First-principles data

1. tetragonal Hf4IrAu (110) surface (P4/mmm, No. 123), 6.8 Å film: DFT-PBEsol E_vac − EF 4.0 eV
2. Mg2Ru2P (P4/mbm), (100) surface, 6.0 Å film: r2SCAN+SOC γ_surf 1.9 J/m^2
3. Ca3Mg4Ge4 (C2/m), Zn substituting for Ge (6-fold site), 1 in 12: optPBE-vdW DOS within ~0.4 eV of EF 0.250 states/eV per atom
4. orthorhombic NbCoB2 (010) surface (Pnma, No. 62), 7.9 Å film: HISS DOS within ~0.2 eV of EF 0.268 states/eV per atom
5. UB2O6, Be substituting for B in a sheet, 1 in 6: DFT-PBEsol IP 7.9 eV
6. hexagonal Mg3Ir2RhSn3 (P-62m, No. 189), Mg_Sn^× center, 27-atom cell, from the pure elements: optPBE-vdW (remark: doubtful) E_form 0.1 eV
7. Ta3VN4 (P-6m2), neutral Ta vacancy (site 2 of 2), 32-atom cell, from the pure elements: SCAN+rVV10 (remark: doubtful: it includes the strain energy of another functional's geometry) E_form 4.0 eV
8. BaB2VO6 (R-3): DFT-HSE06 (remark: doubtful) calculated largest energy gap near the Fermi level 2.744 eV
9. tetragonal NbV4W5 (110) surface (P4/mmm, No. 123), 4.4 Å film: DFT-r2SCAN average nearest-neighbor distance 2.516 Å, film thickness t from the outermost nuclear positions 2.423 Å, minimum distance between any two atoms 2.486 Å
10. tetragonal Sc5NiAg4 (P4/mmm, No. 123): DFT-PBEsol mean atomic volume 19 A^3/atom
11. trigonal TiSnS4 (P-3m1, No. 164), Al_Ti center, 12.5% Al: HSE06+D3(BJ) (remark: doubtful) net spin magnetic moment per cell 0.500 Bohr magnetons, largest local magnetic moment (spin contribution) 0.079 Bohr magnetons
12. YCuZn (P-62m), (10-10) surface, 6.1 Å film: vdW-DF2 E_vac − EF 3.4 eV
13. ZrNbNiP (P21/m), (010) surface, 3.6 Å film: DFT (LDA) (remark: doubtful: it includes the strain energy of another functional's geometry) γ_surf 2.5 J/m^2
14. rhombohedral CaY2Al9 (R-3m, No. 166), Y_Ca^× center, 48-atom cell, from the pure elements: DFT-HSE06 (remark: doubtful: it includes the strain energy of another functional's geometry) E_form -0.5 eV
15. monoclinic MgNb2O6 (P2_1/c, No. 14): DFT-r2SCAN calculated largest energy gap near the Fermi level 3.452 eV, calculated HOMO-LUMO gap 3.452 eV [measured: MgNb2O6 (Pbcn): optical gap = 4.2 eV (single crystal, 15 K, optical absorption edge)]
16. hexagonal HfCuZn (10-10) surface (P-62m, No. 189), 17.5 Å film: vdW-DF3-opt2 calculated VBM–CBM gap 0.0 eV
17. AuCu2SiS4 (I-42m), neutral Si-on-S antisite, 32-atom cell: DFT-HSE06 DOS within ~0.4 eV of EF 0.289 states/eV per atom
18. tetragonal W2Cr (110) surface (I4/mmm, No. 139), 10.8 Å film: HSEsol calculated VBM–CBM gap 0.0 eV
19. tetragonal InAl3As2Sb2 (P-4m2, No. 115), Te_Sb center, 1 in 8: DFT-r2SCAN lattice parameter a 4.280 Å, lattice constant c 12.06 Å, ⟨d⟩ from the doped site to its 4 NNs 2.749 Å, relative change in mean atomic volume 0.627 %
20. monoclinic V8Mo3 (110) surface (C2/m, No. 12), 7.9 Å film: DFT-PBEsol γ_surf 3.1 J/m^2
21. tetragonal MnFe8 (I4/mmm, No. 139): PET-OMat-S (machine-learned potential) lowest optical phonon frequency at Γ (imaginary shown as negative) 137.4 1/cm
22. ZnHg3Se4 (Cm): DFT-r2SCAN Hill shear modulus 15.61 GPa, Hill-averaged Young's modulus 42.51 GPa, enthalpy of mixing ΔH_mix from the P63mc end members ZnSe and HgSe 18.26 meV per atom, Poisson's ratio (Voigt–Reuss–Hill average) 0.361, polycrystalline longitudinal sound velocity 3.125 km s⁻¹, polycrystalline transverse sound velocity 1.456 km s⁻¹
23. tetragonal AuAg8 (I4/mmm, No. 139): GAM calculated VBM–CBM gap 0.0 eV
24. monoclinic Ga8TeSe3S4 (Pm, No. 6): DFT (LDA) calculated largest energy gap near the Fermi level 0.841 eV, calculated HOMO-LUMO gap 0.841 eV
25. rhombohedral AgCu8 (R-3, No. 148): EAM (force field) lowest optical phonon frequency at Γ (imaginary shown as negative) 82.71 1/cm
26. rhombohedral CsClF6 (R-3, No. 148), H_i^× center, 24-atom cell: DFT-r2SCAN calculated largest energy gap near the Fermi level 1.607 eV, calculated HOMO-LUMO gap 1.607 eV
27. NaFeF3 (Pnma), (100) surface, 8.5 Å film: DFT-r2SCAN electron affinity χ 2.8 eV
28. monoclinic CaMg2Zn9 (100) surface (C2/m, No. 12), 4.2 Å film: r2SCAN+D4 (remark: doubtful) DOS within ~0.2 eV of EF 0.451 states/eV per atom
29. MgSn4ZnO6, sheet: DFT-HSE06 (remark: doubtful) electron affinity χ 2.3 eV
30. trigonal MnSeF (P3m1, No. 156): rVV10 second-order elastic constant C12 56.35 GPa, second-order elastic constant C13 18.81 GPa, second-order elastic constant C33 33.98 GPa, second-order elastic constant C44 4.78 GPa, largest local magnetic moment (spin contribution) 3.787 Bohr magnetons, Poisson's ratio (Voigt–Reuss–Hill average) 0.377
31. monoclinic Ti2Al5 (C2/m, No. 12): DFT-r2SCAN formation enthalpy -0.2 eV atom⁻¹
32. Ta3Al2C (P4132), Tl substituting for Al, 1 in 16: DFT-PBEsol substitution energy E_sub 1.8 eV